Calculated properties

NbCr<sub>3</sub> (Immm) by PBEsol (remark: without LO-TO splitting) -> maximum zone-center phonon frequency (no LO-TO splitting) 334 cm⁻¹
tetragonal Ca₂CdWO₆ (I4/m, tetragonal), P = 6 GPa by PBEsol (remark: without LO-TO splitting) -> maximum zone-center phonon frequency (no LO-TO splitting) 874 cm⁻¹
CaTe (calcium telluride) (Pm-3m) by vdW-DF3-opt2 (remark: without LO-TO splitting) -> maximum zone-center phonon frequency (no LO-TO splitting) 90 cm⁻¹
Sn<sub>2</sub>Mo<sub>2</sub>SSe<sub>7</sub> (P3m1) by r2SCAN+rVV10 (remark: without LO-TO splitting) -> maximum zone-center phonon frequency (no LO-TO splitting) 381 cm⁻¹
ZrSnSi<sub>2</sub>CGe<sub>3</sub> (Cm) by PBEsol (remark: without LO-TO splitting) -> maximum zone-center phonon frequency (no LO-TO splitting) 708 cm⁻¹
LaBiO<sub>2</sub>I<sub>2</sub> (P4mm) by r2SCAN (remark: without LO-TO splitting) -> maximum zone-center phonon frequency (no LO-TO splitting) 455 cm⁻¹
MnNiF6 (R-3) by PET-OMat-S (machine-learned potential) (remark: without LO-TO splitting) -> maximum zone-center phonon frequency (no LO-TO splitting) 565 cm⁻¹
CdHgSTe (Pmm2), +1.6% biaxial strain parallel to (001), zero out-of-plane strain by r2SCAN (remark: without LO-TO splitting) -> maximum zone-center phonon frequency (no LO-TO splitting) 243 cm⁻¹
In<sub>2</sub>Ga<sub>2</sub>AlSb<sub>5</sub> (R3m) by PET-OMAD-S (machine-learned potential) (remark: without LO-TO splitting) -> maximum zone-center phonon frequency (no LO-TO splitting) 309 cm⁻¹
AgCuAl<sub>2</sub> (I-4m2) by HSEsol (remark: without LO-TO splitting) -> maximum zone-center phonon frequency (no LO-TO splitting) 316 cm⁻¹
GeSe<sub>2</sub> (germanium diselenide) (P3<sub>1</sub>21) by r2SCAN (remark: without LO-TO splitting) -> maximum zone-center phonon frequency (no LO-TO splitting) 285 cm⁻¹
Be<sub>2</sub>SnGeBi<sub>2</sub>As<sub>2</sub> (C2) by r2SCAN (remark: without LO-TO splitting) -> maximum zone-center phonon frequency (no LO-TO splitting) 482 cm⁻¹
BeZn<sub>2</sub>CdTe<sub>4</sub> (P-42m) by r2SCAN (remark: without LO-TO splitting) -> maximum zone-center phonon frequency (no LO-TO splitting) 398 cm⁻¹
Pb2MgSn3Se6 (C2/m) by PBEsol (remark: without LO-TO splitting) -> maximum zone-center phonon frequency (no LO-TO splitting) 220 cm⁻¹
CaOs2Al3 (P4/mmm) by HISS (remark: without LO-TO splitting) -> maximum zone-center phonon frequency (no LO-TO splitting) 438 cm⁻¹
AlNiF<sub>6</sub> (R-3), with the lattice vectors of CrNiF<sub>6</sub> by r2SCAN (remark: without LO-TO splitting) -> maximum zone-center phonon frequency (no LO-TO splitting) 634 cm⁻¹
Cu<sub>2</sub>Ga<sub>2</sub>GeO<sub>6</sub> (C2/m), at 9 GPa by PET-OMat-S (machine-learned potential) (remark: without LO-TO splitting) -> maximum zone-center phonon frequency (no LO-TO splitting) 724 cm⁻¹
HgGa<sub>4</sub>P<sub>4</sub>Te (R3m), (0001) plane strained biaxially by -2.4% by r2SCAN (remark: without LO-TO splitting) -> maximum zone-center phonon frequency (no LO-TO splitting) 378 cm⁻¹
Mg<sub>2</sub>SiO<sub>4</sub> (magnesium orthosilicate) (I-42d), at 1.5 GPa by r2SCAN+D3(BJ)-ATM (remark: without LO-TO splitting) -> maximum zone-center phonon frequency (no LO-TO splitting) 968 cm⁻¹; vs observed: Mg2SiO4 (spinel, Fd-3m) at ambient pressure: highest zone-centre phonon 837 cm⁻¹ (powder, micro-Raman)
BeAl2SiAs4 (I-42m) by PET-OMat-S (machine-learned potential) (remark: without LO-TO splitting) -> maximum zone-center phonon frequency (no LO-TO splitting) 506 cm⁻¹
Sc<sub>3</sub>In<sub>3</sub>YN<sub>7</sub> (R3m) by PBEsol (remark: without LO-TO splitting) -> maximum zone-center phonon frequency (no LO-TO splitting) 604 cm⁻¹
wurtzite gallium arsenide, +3% biaxial strain parallel to (11-20), zero out-of-plane strain by PET-OMAD-S+D3(BJ) (machine-learned potential) (remark: without LO-TO splitting) -> maximum zone-center phonon frequency (no LO-TO splitting) 250 cm⁻¹; vs observed: GaAs (P63mc): highest zone-centre phonon 267 cm⁻¹ (nanostructure, Raman scattering at room temperature)
Ti2PtPdGa2 (P-6m2), at 12 GPa by PBEsol (remark: without LO-TO splitting) -> maximum zone-center phonon frequency (no LO-TO splitting) 326 cm⁻¹
wolframite-type scandium tantalate by SevenNet-0 (machine-learned potential) (remark: without LO-TO splitting) -> maximum zone-center phonon frequency (no LO-TO splitting) 786 cm⁻¹